When VBr4 (space group P-43m) is calculated with r2SCAN+U+rVV10, the maximum atomic magnetic moment μ<sub>max</sub> is 1.00 μB, the saturation magnetic polarisation J<sub>s</sub> is 0.00 T and the lowest energy among non-FM spin configurations, referenced to FM is -2 meV per magnetic atom. When tetragonal UAsTe (space group P4/nmm) is calculated with r2SCAN+rVV10 (remark: the magnetic order is undecided), the maximum atomic magnetic moment μ<sub>max</sub> is 2.39 μB, the saturation magnetic polarisation J<sub>s</sub> is 0.38 T, the absolute spin polarisation at the Fermi level is 81 % and the lowest energy among non-FM spin configurations, referenced to FM is 1 meV per magnetic atom. As measured, UAsTe (I4/mmm) has an ordered moment of 1.59 μB (for U, at liquid helium temperature, by neutron diffraction) and a saturation moment per atom of 0.43 μB (magnetization). We ran r2SCAN+U on rhombohedral Li<sub>2</sub>MnVF<sub>6</sub> (space group R3) and found that its maximum atomic magnetic moment μ<sub>max</sub> is 4.23 μB, its saturation magnetic polarisation J<sub>s</sub> is 0.00 T and its lowest energy among non-FM spin configurations, referenced to FM is -43.6 meV per magnetic atom. When rhombohedral Gd<sub>2</sub>AuAl<sub>6</sub>Si<sub>4</sub> (space group R-3m) is calculated with GGA-PBE, the maximum atomic magnetic moment μ<sub>max</sub> is 6.93 μB, the saturation magnetic polarisation J<sub>s</sub> is 0.63 T, the absolute spin polarisation at the Fermi level is 21 % and the lowest energy among non-FM spin configurations, referenced to FM is 0.0 meV per magnetic atom.